DFT results

compound & space group & measured & theory & remark & result \\
\hline
triclinic C12H21NO4 & P1 & - & r2SCAN+rVV10 & - & m*_DOS (electrons) 13 m0; 300 K effective density of conduction-band states NC 1.2e+21 cm^-3; gap to the next-higher conduction band 0.14 eV; effective mass of holes 26 m0; effective hole mass for density of states calculations 10 m0; valence band effective density of states Nv at 300 K 8.5e+20 cm^-3 \\
monoclinic Cd2VO3(PO4) & Cm & - & DFT (r2SCAN) & - & electron band mass 6.80 m0 \\
C16H20Cl2CuN4O10 & P-1 & - & r2SCAN+rVV10 & - & stiffness coefficient c45 0.0 GPa; stiffness coefficient c46 0.0 GPa; stiffness coefficient c56 0.9 GPa \\
hexagonal UNi2Al3 & P6/mmm & - & DFT (r2SCAN) & - & interband contribution to ε2 at 0.5 eV 41; interband contribution to ε2 at 0.75 eV 47; interband contribution to ε2 at 1 eV 46; interband contribution to ε2 at 1.25 eV 33; interband contribution to ε2 at 1.5 eV 24; interband contribution to ε2 at 2 eV 21 \\
YRh3B2 & P6/mmm & - & DFT (r2SCAN) & - & Y 4d projected DOS at the Fermi level (states/eV per Y atom) 0.30; Rh 4d projected DOS at the Fermi level (states/eV per Rh atom) 0.39; B 2p projected DOS at the Fermi level (states/eV per B atom) 0.21 \\
monoclinic Pt(HF2)F4 & C2/m & - & r2SCAN+rVV10 shifted to the HSE06 gap & - & static index of refraction (electronic only) 1.89; high-frequency dielectric constant ε∞ 3.59; refractive index at 589 nm 2.49; birefringence in the long-wavelength limit 0.385; 589 nm birefringence 0.935; photon energy hν at the 1 per micron onset of direct absorption 2.10 eV \\
orthorhombic FeBO3 & Pnma & - & r2SCAN+U & - & m*_DOS (electrons) 18 m0; 300 K effective density of conduction-band states NC 1.9e+21 cm^-3; energy separation to the next conduction band of the same spin 0.00 eV; effective mass of holes 1.5 m0; effective hole mass for density of states calculations 1.8 m0; valence band effective density of states Nv at 300 K 6e+19 cm^-3 \\
monoclinic CsPbCdCl5 & C2/c & - & r2SCAN+rVV10 & - & EFG Vzz (Cd) -4.50 ×10²¹ V/m²; ηQ(Cd) 0.80 \\
cubic Mn9Co7 & Pm-3m & - & DFT (r2SCAN) & - & interband contribution to ε2 at 3 eV 22; interband contribution to ε2 at 5 eV 7.5 \\
orthorhombic MnTa2Se5 & Cmcm & - & hybrid DFT (HSE06) & - & calculated band gap 0.0 eV \\
rock-salt EuO & - & - & DFT (r2SCAN) & - & average Bader volume of Eu 17.9 Å^3; average Bader volume of O 14.2 Å^3 \\
monoclinic VRh6Ir2 & C2/m & - & DFT (r2SCAN) & - & 450 nm reflectance 74 %; 550 nm reflectance 75 %; 633 nm reflectance 75 %; 650 nm reflectance 76 % \\
orthorhombic SrHAsO4·H2O & Pbca & volume = 11.31 Å³/atom (diffraction) & DFT (r2SCAN) & - & volume per atom 11 Å3/atom \\
monoclinic V2Mo4Ga3C3 & C2/c & - & DFT (r2SCAN) & - & volume per atom 13 Å3/atom \\
orthorhombic TlRhUSe3 & Cmcm & - & r2SCAN+rVV10 & - & mean atoms-in-molecules (AIM) charge on Tl 0.60 e; mean atoms-in-molecules (AIM) charge on Rh -0.16 e; mean atoms-in-molecules (AIM) charge on U 1.81 e; mean atoms-in-molecules (AIM) charge on Se -0.75 e \\
tetragonal La8SnAs5 & I-4 & - & r2SCAN+rVV10 & - & distance between the nearest lanthanum and arsenic atoms 3.01 Å; distance between the nearest lanthanum and tin atoms 3.22 Å \\
CaIn2F6 & C2/c & - & DFT (r2SCAN) & - & stiffness coefficient c44 22.9 GPa; stiffness coefficient c55 29.8 GPa; stiffness coefficient c66 26.0 GPa; stiffness coefficient c15 -10.4 GPa; stiffness coefficient c25 2.1 GPa; stiffness coefficient c35 7.4 GPa \\
CrGa2 & P4/mmm & - & DFT (r2SCAN) & - & electronic DOS at the Fermi energy 0.50 per eV per atom \\
monoclinic AgW2O2Br6 & Cm & - & r2SCAN+U+rVV10 & - & volume per atom 24 Å3/atom \\
monoclinic Sc2GeTe4 & C2/m & - & r2SCAN+rVV10 & - & G-modulus 25.0 GPa; Young's modulus 62.8 GPa; Poisson's coefficient ν 0.26; calculated density 5.42 g/cm³; bulk modulus 42.8 GPa; universal anisotropy index A^U 0.09 \\
monoclinic PtCr2O8 & C2/m & - & r2SCAN+rVV10 & - & electron band mass 1.20 m0 \\
InTi4Se8 & F-43m & - & r2SCAN shifted to the HSE06 gap & - & direct contribution to the absorption coefficient at 589 nm 4.0 per μm; ideal solar cell efficiency for a 0.5 μm thick absorber with direct absorption only 24.4 % \\
HfNi12Ga3 & P4/mmm & - & DFT (r2SCAN) & metallic, and in good metals electrons carry most of the heat & ratio of bulk to shear moduli (K/G) 2.15; longitudinal sound velocity vL 5.75 km/s; speed of sound (transverse waves) 3.08 km/s; Debye sound velocity vD 3.44 km/s; Debye characteristic temperature 454 K; κph,min 1.3 W/(m K) \\
CeTb2N3 & P-3m1 & - & hybrid DFT (HSE06) & 4f moments left out & maximum absolute site-projected moment within Ce spheres 0.81 Bohr magnetons \\